How well do first-principles methods describe As4S3 (Pnma)?

Volume. In the lab it is 26.08 Å³/atom (diffraction). Calculations give 24.31 Å³/atom with HSE06+D3.

Density. In the lab it is 3.58 g/cm³ (dimorphite, measured density) and 3.57 g/cm³ (α-dimorphite, X-ray density, X-ray diffraction). Calculations give 3.86 g/cm³ with HSE06+D3.